Task: estimate the HSE06 result for the C$_{\mathrm{Si}}$–S$_{\mathrm{Si}}$ complex in c-Si (charge +1, spin 1/2, about C3v symmetry, nucleus: Si with 4 Si at 2.35 to 2.37 Å, 3.37 Å from the atom with the most spin, mean of 3 alike) (remark: sensitive to the k-mesh).
Answer: Voronoi atomic spin population ρ 0.044 electrons, spin-up minus spin-down s occupation in the atom's PAW sphere 0.004 electrons, atomic p spin population ρ$_{p}$ (PAW sphere) 0.018 electrons and d contribution to the site's PAW-sphere spin magnetisation 0.001 electrons

Q: What does r²SCAN ΔSCF on r²SCAN+rVV10 geometries give for a Si atom (in C3H9Si; bonded to 3 C, and to O of the surface) of the adsorbed product of the step O-H* + SiMe3(NMe2) → O-SiMe3* + HNMe2 on amorphous InGaZnO4 with 6.9 OH per nm² (coverage 0.86 per nm²) (remark: not checked against measurements; one small patch, and a learned potential made the glass; the surface is metastable, as it has a lower form; the product may have lower forms)?
A: The Si 2p3/2 binding energy minus that of Si coordinated by one N and 3 C in gas-phase N-(trimethylsilyl)dimethylamine is -0.67 eV, the initial-state part of the Si 2p3/2 shift (relative to Si bonded to N and 3 C in gaseous SiMe3(NMe2)) is 0.13 eV and the final-state (screening) part of the Si 2p3/2 shift (relative to Si bonded to N and 3 C in gaseous SiMe3(NMe2)) is -0.80 eV.

Task: estimate the rev-vdW-DF2//r²SCAN+rVV10 result for the etch step CCl4(g) → CCl2 (near the surface, with no covalent bond to it) + Cl (on 1 Ge) + Cl (on 1 Si) (CCl4 breaking its C-Cl bond) on bare Si0.5Ge0.5(100), with buckled dimers (p(2×2)) (A$_{cell}$ = 1.22 nm²) (remark: not checked against measurements; one random arrangement of the alloy).
Answer: E$_{ads}$ of the reactant (negative if bound) -0.44 eV and reaction energy from separated reactants to product -1.40 eV

Task: estimate the r²SCAN+rVV10 result for CHF3 adsorbed on fluorinated monoclinic HfO2(001), with 7.6 bridging F per nm² (coverage 0.95 per nm², intact) (remark: one of several forms of this termination; the surface is metastable, as it has a lower form).
Answer: Bader net charge on the adsorbed molecule or its fragments 0.01 e and adsorbate-induced shift of the vacuum level -0.12 eV

Q: What does r²SCAN give for a Ce$_{\mathrm{Si}}$ center in alpha-Si$_{3}$N$_{4}$ (substitutional on Wyckoff letter c (multiplicity 6), nitrogen coordination number 4, mean neighbour distance 1.74 Å) (remark: the spin is unsure)?
A: The Ce site-projected magnetic moment inside the PAW augmentation sphere, defect charge -2 is 1.39 Bohr magnetons.

Q: What does r²SCAN+rVV10 give for Mo(CO)6 adsorbed on a full inhibitor layer of butyltrihydroxysilane (bound by Si(nBu)(OH)3 + H* → SiC4H11O2* + H2O; 2.8 per nm²) on amorphous SiO2 with 4.1 OH per nm² (1.45 nm² cell) (remark: not checked against measurements; one patch of a glass that a learned potential made; the slab has a lower form)?
A: The molecular ΔE$_{ads}$ (negative for binding) is -0.67 eV.

Q: What does r²SCAN+rVV10//rev-vdW-DF2 give for the decomposition of surface-bound HCHO to surface-bound CH$_{2}$ and oxygen adatom on Mo(110) (remark: not checked against measurements)?
A: The reaction energy for separately adsorbed reactants and products is -1.65 eV.

Task: estimate the LDA result for (Gd, F) co-doped rutile TiO$_{2}$ with 1 Gd replacing Ti and 1 F replacing O in 8 formula units (most stable configuration found, cell and ions fully relaxed, P1 symmetry, ideal rutile axes (a ≤ b)) (remark: not checked against measurements; the cell is polar, so this may be a frozen ferroelectric's response; undoped rutile TiO2 comes out much too soft; includes local shifts around the defects).
Answer: ionic polarisation using formal charges 6.1 μC/cm2

Task: estimate the r²SCAN result for Te-doped Si$_{3}$Ge (P-4m2, 1.5×10²¹ cm⁻³, 12.5% of Ge sites substituted) (ordered alloy, neutral dopants in a periodic supercell, undoped r2SCAN lattice parameters, without SOC) (remark: not checked against measurements; the Fermi level is uncertain; the sampled k-points may miss some valleys).
Answer: ε$_{F}$ − ε$_{c}$ 0.881 eV

Task: estimate the LAK on r²SCAN geometries result for an In atom (bonded to 6 O at 2.08 to 2.33 Å) in amorphous In-Zn-O with In:Zn = 1:3 (undefected host, quenched structure no. 3) (remark: such values missed their lab check, which had only other elements; a learned potential made the glass).
Answer: indium-115 quadrupolar coupling C_Q 178 MHz

Task: estimate the RPBE result for ZrSi2 (space group Cmcm).
Answer: lattice parameter a 3.7237 Å, b 14.9014 Å and c-axis length 3.696 Å
As measured, it has a = 3.706, b = 14.735, c = 3.672 Å (diffraction, on the paper's own axes).

Task: estimate the transition-state theory on optB88-vdW//r²SCAN+rVV10 result for the reaction O-H* + Mo(MeCp)(CO)2(NO) → O-Mo(CO)2(NO)* + MeCpH (Mo(MeCp)(CO)2(NO) = dicarbonyl(methylcyclopentadienyl)(nitrosyl)molybdenum) on amorphous Al$_{2}$O$_{3}$ film surface with an areal OH density of 7.2/nm² (A = 1.11 nm², P = 10 Pa) (remark: not checked against measurements; one patch of a glass that a learned potential made; the slab has a lower form; with estimated vibrations).
Answer: activation energy from the local Arrhenius slope for gaseous product desorption at 250 °C 0.84 eV and log10[k$_{des}$(product) (s⁻¹)] at 250 °C 9.6

Q: What does PBEsol give for wurtzite-type GaN with boron substituted on 4.17% of the cation sites ((0001) monodomain film, in-plane biaxial strain +1%, a single quasi-random Ga$_{46}$B$_{2}$N$_{48}$ configuration) (remark: not checked against measurements)?
A: The stiffness coefficient C11 is 335 GPa, the stiffness coefficient C12 is 114 GPa, the stiffness coefficient C13 is 90 GPa, the stiffness coefficient C33 is 373 GPa and the stiffness coefficient C44 is 96 GPa.

Task: estimate the r²SCAN+rVV10 result for the reaction Si-O + HF → Si-F + H-O of one molecule with one Si-O bond in P-doped silica glass (PSG, atomic P/Si = 1/8, Si$_{32}$P$_{4}$O$_{74}$ supercell) (a single 1.63 Å bond, picked for its low product energy, between the attacked Si (bound to 4 O) and the leaving O (bound to 2 Si, bond angle 156°)) (remark: this method missed its lab check on reaction energies; the glass is a bond-switching model).
Answer: Gibbs free energy of reaction at 25 °C with each gas at 1 bar -0.48 eV, Gibbs free energy of reaction at 400 °C with each gas at 1 bar 0.08 eV and Gibbs free energy of reaction at 900 °C with each gas at 1 bar 0.81 eV

Task: estimate the rev-vdW-DF2 result for atomic Cl adsorbed on Si-terminated C54-TiSi2(111) precovered with 10.3 Cl per nm² (1.36 nm² cell) (remark: this method missed its lab check on clean surfaces; the surface itself rearranges; the layer rearranges into a lower form than its reference; the layer has a lower arrangement that the search missed; may include a further rebuilding of the surface).
Answer: ΔE$_{ads}$ (negative for stable adsorption) -2.91 eV and ΔE$_{ads}$ relative to the clean surface (positive = weaker adsorption) 0.39 eV

Task: estimate the r²SCAN result for the N_O defect in a-In-Ga-O (In/Ga = 2/1) (O site, d(O–In) = 2.08, 2.14, 2.15, 2.40 Å in the pristine structure) (remark: a learned potential made the glass; not checked against measurements, and a related check on crystals missed; a single hole may be bound too weakly; one site in one model).
Answer: E$_{c}$ − ε(+1/0) 1.10 eV, E$_{c}$ − ε(0/-1) 0.34 eV, ε(+1/0) − E$_{v}$ 0.44 eV and ε(0/-1) − E$_{v}$ 1.20 eV

Q: What does rev-vdW-DF2 give for the reaction Rh(acac)* → Rh* + acac* on Al/Rh-terminated RhAl(110) (acac: acetylacetonate) (remark: this method missed its lab check; an earlier saddle may be higher)?
A: The activation energy from the adsorbed reactant is 1.08 eV.

Task: estimate the r²SCAN result for wurtzite GaN with Ca on 16.7% of the cation sites and Si on 16.7% of the cation sites ((0001) film at +2% biaxial strain, one quasi-random Ga32Ca8Si8N48 cell) (remark: the same calculation in r2SCAN+rVV10 missed its lab check).
Answer: optical dielectric constant normal to the c-axis 5.45 and ε$_{zz}$^∞ (z ∥ c) 5.43

Q: What does r²SCAN+rVV10 give for a full inhibitor layer of 3-hexyne (bound by hexyne + H* → C6H11*) on amorphous TiO$_{2}$ film surface with an areal OH density of 4.1/nm² (inhibitor coverage 2.7 nm⁻² (molecules), 1.46 nm² cell) (remark: one patch of a glass that a learned potential made; sensitive to the site)?
A: The highest occupied level of the slab relative to vacuum is -5.01 eV and the E$_{CBM}$ − E$_{vac}$ of the slab is -3.65 eV.

Q: What does r²SCAN+rVV10 give for monoclinic (P21/c) Hf0.5Zr0.5O2 with Gd on 12.5% of the cation sites and compensating vacancies on 3.12% of the O sites (stress-free, one quasi-random Hf14Zr14Gd4O62 cell)?
A: The mean strain-clamped static permittivity, electronic plus ionic is 18.4, the smallest eigenvalue of the static ε$_{r}$ tensor at zero strain change is 15.7, the intermediate principal clamped static permittivity ε^S is 18.9 and the maximum principal static dielectric constant, strain-clamped is 20.4.

Task: estimate the r²SCAN+rVV10 result for tetragonal (P42/nmc) ZrO2 with Ga on 6.25% of the cation sites and Nb on 6.25% of the cation sites (stress-free, one quasi-random Zr28Ga2Nb2O64 cell).
Answer: ρ 6.049 g/cm^3

Q: What does ωB97M-V/SMD//B3LYP-D4 give for the second intermediate in the aqueous cleavage of the Si-Si bond of SiH2-SiH2 in the ring SiH2(SiH2)3 (a cluster model of amorphous silicon) by F⁻ (3 further explicit waters, etchant at 1 mol/L, associative path; at this point: with the bond broken and a new group on the center)?
A: The intrinsic atomic orbital (IAO) charge on the Si center is 0.89 e, the partial charge on the leaving silicon from intrinsic atomic orbital analysis is -0.37 e and the Wiberg bond order of the new Si–F bond is 0.53.

Q: What does r²SCAN+rVV10//rev-vdW-DF2 give for the decomposition of surface-bound NCCN to surface-bound CCN and nitrogen adatom on Rh(111) (remark: the same calculation in rev-vdW-DF2 missed its lab check; the slab's lower magnetic state isn't used)?
A: The activation energy from the adsorbed reactant is 0.76 eV.

Q: What does HSE06 give for interstitial C at the interfaces of SiO$_{2}$ with both polar surfaces of 4H-SiC (1.0 Å into the amorphous SiO2 from interface 1, the Si face, (0001), of 4H-SiC against SiO2, bonded to 1 H + 1 O + 1 Si at charge +2, bonded to 1 O + 3 Si at charge -2) (remark: one site in one model; the defect moves or rebonds away from this site; this method missed its lab check)?
A: The C$\bar{1}$3 Fermi contact hyperfine constant A$_{iso}$ of the most spin-polarized atom, charge state +1 is 68.8 MHz.